When H2 (solid, P63/mmc) is measured, the band gap is 15.0 eV (solid molecular hydrogen). When H in P63/mmc is calculated with HSE06+D3, the theoretical smallest direct gap is 10.02 eV.
When In2GaAlO6 in P-6m2 (external pressure of 5 GPa) is calculated with DFT-HSE06, the theoretical smallest direct gap is 4.058 eV.
We ran M08-HX on BeCd3S4 in P-43m (ε_biax = +1% in the (001) plane, all other strains zero) and found that its theoretical smallest direct gap is 4.780 eV.
We ran HLE16 on RbSrCaO6I in R3 (external pressure of 2.5 GPa) and found that its theoretical smallest direct gap is 3.407 eV.
When HfSi5C6 in R3 (+3% equibiaxial strain in (0001)) is calculated with WC, the theoretical smallest direct gap is 2.050 eV.
When CaCd2Ga2N4 in Cm is calculated with PBEsol+D3, the theoretical smallest direct gap is 0.254 eV.
Measurements on ScN (Fm-3m) find a smallest direct gap of 2.1 eV (rock-salt). When rock salt ScN is calculated with MN12-SX, the theoretical smallest direct gap is 2.297 eV.
When CuC2N3 in Cmcm (+1% equibiaxial strain in (001)) is calculated with HSE06+D3, the theoretical smallest direct gap is 4.144 eV.
When NaYO2 in R3m is calculated with HLE17, the theoretical smallest direct gap is 5.395 eV.
When Ga3P2Sb (alloy, F-43m) is measured, the band gap is 1.7 eV (film, spectroscopic ellipsometry). When Ga3P2Sb in Imm2 is calculated with DFT-PBEsol, the theoretical smallest direct gap is 0.640 eV.
We ran GLLB-SC on vacancy-ordered double perovskite Rb2PtBr6 in Fm-3m and found that its theoretical smallest direct gap is 2.529 eV.
When GaAs0.5Sb0.5 (alloy, F-43m) is measured, the band gap is 0.81 eV. We ran revTPSS on Ga2SbAs in I-42d and found that its theoretical smallest direct gap is 0.335 eV.
When InGa3Al4As8 in R3m is calculated with HISS, the theoretical smallest direct gap is 1.819 eV and the hole mass (harmonic mean over directions) is 0.303 m_e.
We ran HSEsol on Ca4As2HBr in R-3m and found that its theoretical smallest direct gap is 2.380 eV.
We ran DFT-HSE06 on InGaSTe2 in Cc (-1% biaxial strain in the (001) plane) and found that its theoretical smallest direct gap is 2.114 eV.
We ran PBEsol+D3 on BeS in P-3m1 and found that its theoretical smallest direct gap is 5.237 eV.
We ran DFT-HSE06 on In2Al3P2Sb3 in R3m and found that its theoretical smallest direct gap is 0.473 eV and its hole mass (harmonic mean over directions) is 0.205 m_e.
We ran DFT-HSE06 on GaAl3As2PSb in Pm (+1% equibiaxial strain in (001)) and found that its theoretical smallest direct gap is 0.938 eV, its energy relative to the unstrained cell is 2.323 meV/atom and its mean in-plane stress, positive in tension is 1.539 GPa.
We ran DFT-r2SCAN on Ca2MgO3 in Immm (external pressure of 4.5 GPa) and found that its theoretical smallest direct gap is 5.133 eV.
When LiRhO2 in Fd-3m is calculated with DD-r²SCANH, the theoretical smallest direct gap is 3.323 eV.
We ran HSE12 on Ga4P2AsSb in P3m1 and found that its theoretical smallest direct gap is 0.519 eV.
When SnGe3Si6 in I-4m2 (-3% [110] uniaxial strain, lateral dimensions fixed) is calculated with DFT (LDA) (remark: doubtful: the gap is so narrow that the bands may be crossed or inverted), the theoretical smallest direct gap is 0.147 eV.
We ran MS-PBEl on Sr2Ca2SbBiO in I4mm (+2% uniaxial strain along [001]) and found that its theoretical smallest direct gap is 1.167 eV.
We ran GW (G₀W₀@PBE) on HgZn7S7Se in P3m1 and found that its theoretical smallest direct gap is 0.971 eV.
When Cu2InBTe2Se2 in P1 is calculated with DFT-HSE06, the theoretical smallest direct gap is 1.568 eV.
When CdSe0.6Te0.4 (hexagonal, P63mc) is measured, the band gap is 1.55 eV (film, optical absorption). When Cd5Se3Te2 in R3m (+1.5% uniaxial deformation along [0001]) is calculated with DFT-HSE06, the theoretical smallest direct gap is 0.917 eV, the energy relative to the unstrained cell is 1.278 meV/atom and the uniaxial stress, positive in tension is 0.878 GPa.
We ran DFT-HSE06 on HgPb2Br4 in C2/m and found that its theoretical smallest direct gap is 2.096 eV and its hole mass (harmonic mean over directions) is 0.428 m_e.
When Ga2Al2P3Sb in R3m (+2.25% shear strain between [0001] and [1-100]) is calculated with DFT-r2SCAN, the theoretical smallest direct gap is 0.428 eV.
When K3ClBr2 in P-3m1 (external pressure of 2 GPa) is calculated with DD-RSH-CAM, the theoretical smallest direct gap is 8.157 eV.
Experiment gives Ag2ZnSiS4 (Pc) an optical gap of 3.28 eV (at an unstated temperature, by diffuse reflectance spectroscopy). We ran DFT-HSE06 on kesterite Ag2ZnSiS4 and found that its theoretical smallest direct gap is 2.955 eV.
Experimentally, RhAs2 (P21/c) has an optical gap of 1.15 eV (powder, 298 K, diffuse reflectance). We ran GW (G₀W₀@HSE06) on RhAs2 in P21/c and found that its theoretical smallest direct gap is 1.074 eV.
When ZnScGaSe3Te in P1 (on the lattice of ZnAlGaSe3Te) is calculated with DFT-HSE06, the theoretical smallest direct gap is 2.522 eV.